PET-OMAD-S (machine-learned potential) run on Heusler SnAg2Li finished: V/N = 18 Å3/atom; vs measured: volume 17.90 Å³/atom (293 K, diffraction)
LDA run on ε-molybdic anhydride, sheet, 1 layer finished: EA = 7.1 eV; vs measured: MoO3 (Pnma): electron affinity 6.4 eV
PW91 run on Ga2NP (P3m1, #156), (11-20) facet, 3.6 Å film finished: EA = 3.1 eV
GGA-PBE run on Ni5Pd, (100) film, about 8 Å thick ({110} on the underlying cubic axes), with Pt for the outermost Ni finished: electron work function = 5.2 eV
PBE+D3(BJ) run on SnZrN2Cl2 (Pmm2, #25) finished: highest Γ-point phonon frequency of the simulation cell = 731.4 1/cm
GGA-PBE run on CoRuSi2 (P2_1, #4) finished: magnetization M = 0.2 μB/atom
GGA-PBE run on 4H-carborundum, (10-10) facet, 10.7 Å film, hydrogen-capped finished: surface formation energy with respect to the bulk and H2 molecules = -0.078 J m-2
GGA-PBE run on rutile-type chromium(IV) oxide, (100) facet, 11.0 Å film finished: mean density of states in a window of roughly ±0.2 eV centred on EF = 0.337 states/eV per atom, spin polarization P close to the Fermi level = 100 %, max. atomic spin moment ms = 2.182 Bohr magnetons
MACE-MPA-0 (machine-learned potential) run on WNbS4 (P-6m2, #187), Sb_S center (next to 3 W), 1 in 16 (remark: doubtful: it includes the strain energy of another functional's geometry) finished: ΔE_sub = 2.0 eV
r²SCAN run on B20 AlPt, V_Pt^{0} center, 32-atom cell (remark: doubtful) finished: mean density of states in a window of roughly ±0.4 eV centred on EF = 0.187 states/eV per atom
r²SCAN run on Al4Ni3Mn (P4/mmm, #123) (remark: doubtful) finished: formation energy per atom = -0.6 eV per atom
HSEsol run on SnGe2Si9 (P31m, #157) finished: calculated band gap = 0.8 eV